DFT results

MS-PBEl run on BaMg (space group Pm-3m) finished: DOS near EF (about ±0.2 eV) = 0.846 states/eV per atom, Fermi-surface average of vF = 5.051 10⁵ m/s
HSE06 run on Ta5Pt (space group C2/m), +1.5% biaxial strain in the (100) plane finished: DOS near EF (about ±0.2 eV) = 0.519 states/eV per atom, strain energy Es = 7.211 meV/atom, average in-plane stress (tensile positive) = 4.290 GPa
LAK run on SrCa2AgN (space group P4/mmm) finished: DOS near EF (about ±0.2 eV) = 0.553 states/eV per atom
HSE03 run on HfNbGe2 (space group Imm2) finished: DOS near EF (about ±0.2 eV) = 0.602 states/eV per atom, Fermi-surface average of vF = 3.033 10⁵ m/s
r2SCAN run on TaV2W3C3 (space group P3m1) finished: DOS near EF (about ±0.2 eV) = 0.386 states/eV per atom
AM05+SOC run on BaRuPb2O6 (space group R-3), at the lattice parameters of CaRuPb2O6 finished: DOS near EF (about ±0.2 eV) = 0.419 states/eV per atom, largest on-site spin moment = 0.673 μB, magnitude of the largest atomic orbital magnetic moment = 0.030 μB
optB88-vdW run on BaGaSi (space group P-6m2), at the lattice parameters of BaCuSi finished: DOS near EF (about ±0.2 eV) = 0.482 states/eV per atom, Fermi-surface average of vF = 4.580 10⁵ m/s
rVV10 run on VFe4 (space group I4/mmm) (remark: doubtful) finished: DOS near EF (about ±0.2 eV) = 0.685 states/eV per atom, spin polarization near the Fermi level = 19.02 %, largest on-site spin moment = 2.445 μB
r2SCAN run on HfCo2B2 (space group I4/mmm) finished: DOS near EF (about ±0.2 eV) = 0.330 states/eV per atom, polarization-averaged intraband plasma energy = 5.880 eV, Drude ħω_p (ab-plane component) = 4.801 eV, c-axis unscreened plasma energy = 7.590 eV, direction-averaged ρλ = 9.396 10⁻¹⁶ Ω m², in-plane ρλ product = 12.85 10⁻¹⁶ Ω m²
HSE06 run on Pd5Al (space group C2/m) finished: DOS near EF (about ±0.2 eV) = 0.403 states/eV per atom
vdW-DF3-opt1 run on NiIn2 (space group Fm-3m) finished: DOS near EF (about ±0.2 eV) = 0.434 states/eV per atom, Fermi-surface average of vF = 9.836 10⁵ m/s
r²SCAN+D3(BJ) run on NbCdCl4 (space group C2/m) finished: DOS near EF (about ±0.2 eV) = 0.223 states/eV per atom
WC run on SrMnGe (space group P4/nmm), +2% uniaxial strain along [001] finished: DOS near EF (about ±0.2 eV) = 0.672 states/eV per atom, spin polarization near the Fermi level = -28.56 %, largest on-site spin moment = 2.219 μB [measured: unstrained SrMnGe (P4/nmm): ordered moment = 3.29 μB (powder, for Mn, neutron diffraction)]
optPBE-vdW run on GaGeSb (space group R-3m) finished: DOS near EF (about ±0.2 eV) = 0.118 states/eV per atom
HSE06 run on TiPd2Cd (space group P4/mmm), at the lattice parameters of TiPd2In finished: DOS near EF (about ±0.2 eV) = 0.593 states/eV per atom, Fermi-surface average of vF = 4.432 10⁵ m/s
LDA run on In2AgZn (space group Pm) finished: DOS near EF (about ±0.2 eV) = 0.319 states/eV per atom